Computed values

Within PBE+D3, ordered InSe₀.₅S₀.₅ (space group P-3m1, trigonal) is found to have a volume per atom of 28.2 Å3/atom. PbSi7C8 (space group R3m) (+1% biaxial strain in the (0001) plane) was studied in PET-OMat-S (machine-learned potential), where its volume per atom equals 11.6 Å3/atom. InGa₂Sb₃ (space group P3m1, trigonal) was studied in PBEsol+D3(BJ), where its volume per atom equals 29.5 Å3/atom. MnFe₂Pd₃Ni₆ (space group Pmm2, orthorhombic) (+1.6% biaxial strain in the (001) plane) was studied in DFT (PBEsol), where its volume per atom equals 12.1 Å3/atom. Within DFT (r2SCAN), Zr₄NbN₅ (space group R-3m, rhombohedral) is found to have a volume per atom of 11.8 Å3/atom. BaCo₃Tl₂Pb₄ (space group Cmcm, orthorhombic) was studied in DFT (PBE), where its volume per atom equals 24.5 Å3/atom. Hf₂CoNi₂Si₄ (space group Imm2, orthorhombic) (at 12 GPa) was studied in DFT (PBE), where its volume per atom equals 13.7 Å3/atom. Within PET-OMat-S (machine-learned potential), CaMnO₂ (space group C2/m, monoclinic) is found to have a volume per atom of 12.7 Å3/atom. α-quartz SiO2 (space group P3221) was studied in DFT (PBE), where its volume per atom equals 12.6 Å3/atom. Experimentally, it has a volume of 13.03 Å³/atom (diffraction). Within DFT (PBEsol), Fe₂OSe (space group R-3m, rhombohedral) (remark: not the ground state) is found to have a volume per atom of 12.3 Å3/atom. SrAg₂Si₂ (space group I4/mmm, tetragonal) was studied in DFT (r2SCAN), where its volume per atom equals 20.2 Å3/atom. Measurements on it find a volume of 20.11 Å³/atom (diffraction). cubic perovskite BaGeO₃ (started as Pm-3m) was studied in rigid-ion Morse (force field), where its volume per atom equals 12.0 Å3/atom. Eu₅Al₅Sn (space group P-6m2, hexagonal) was studied in PBE+U, where its volume per atom equals 27.7 Å3/atom. Within SevenNet-l3i5 (machine-learned potential), BAlNP (space group R3m) is found to have a volume per atom of 11.5 Å3/atom. TiSi₂O₆ (space group C2, monoclinic) was studied in r2SCAN+D3(BJ), where its volume per atom equals 13.9 Å3/atom. Within MACE-MPA-0 (machine-learned potential), NaCl-type ZnTe is found to have a volume per atom of 23.9 Å3/atom. Measurements on ZnTe (F-43m) find a volume of 28.08 Å³/atom (diffraction). Ti2NbVSi4 (space group Pmmm) was studied in DFT (PBE), where its volume per atom equals 14.5 Å3/atom. cubic GeTe (space group Fm-3m) was studied in DFT (r2SCAN), where its volume per atom equals 26.6 Å3/atom. As measured, it has a volume of 27.27 Å³/atom (diffraction). Within MACE-MPA-0 (machine-learned potential), PtCu3 (space group Pm-3m) (at 5 GPa) is found to have a volume per atom of 12.6 Å3/atom. SrAl₂SnO₆ (space group R32, rhombohedral) (at 7.5 GPa) was studied in rigid-ion Morse (force field), where its volume per atom equals 10.1 Å3/atom. Within PET-OMat-S (machine-learned potential), ZrTiV2Co4Si4 (space group Pm) (+2% biaxial strain in the (001) plane) is found to have a volume per atom of 13.3 Å3/atom. Within PET-OMat-S (machine-learned potential), Co₆FeNi₇ (space group P4/mmm, tetragonal) is found to have a volume per atom of 11.1 Å3/atom. ordered Sn₀.₅Ge₀.₅S (space group Cm, monoclinic) (-1.5% biaxial strain in the (001) plane) was studied in DFT (r2SCAN) (remark: doubtful: it relaxed to a cell whose proportions differ from the given one's by over 8%), where its volume per atom equals 22.9 Å3/atom. Within DFT (PBE), Hf₅C₂N₃ (space group R-3m, rhombohedral) (+2.4% biaxial strain in the (0001) plane) is found to have a volume per atom of 12.4 Å3/atom. Within DFT (r2SCAN), Ag₂PbSnO₄ (space group P-3m1, trigonal) (at 4 GPa) is found to have a volume per atom of 16.0 Å3/atom. Within DFT (PBE), SnZr₂CGe₂ (space group I-4m2, tetragonal) (-1.5% biaxial strain in the (001) plane) is found to have a volume per atom of 24.1 Å3/atom. Within DFT (PBEsol), TiWO₅ (space group Pmn2₁, orthorhombic) (-1% biaxial strain in the (010) plane) is found to have a volume per atom of 12.8 Å3/atom. Within DFT (PBEsol), ordered SnZr₀.₅Ti₀.₅O₃ (space group R3m, rhombohedral) is found to have a volume per atom of 13.3 Å3/atom. Within PET-OMat-S (machine-learned potential), Ti₂Ru₃Al₃ (space group P-4m2, tetragonal) (-0.8% biaxial strain in the (100) plane) is found to have a volume per atom of 14.6 Å3/atom. Within PET-OMat-S (machine-learned potential), HfW₂VN₂ (space group P4mm, tetragonal) (at 8 GPa) is found to have a volume per atom of 11.9 Å3/atom. ordered Cd₀.₅Zn₀.₅S (space group R3m, rhombohedral) was studied in DFT (PBE), where its volume per atom equals 23.1 Å3/atom. Within DFT (r2SCAN), PbSi₄Ge₅ (space group I-4m2, tetragonal) is found to have a volume per atom of 23.1 Å3/atom.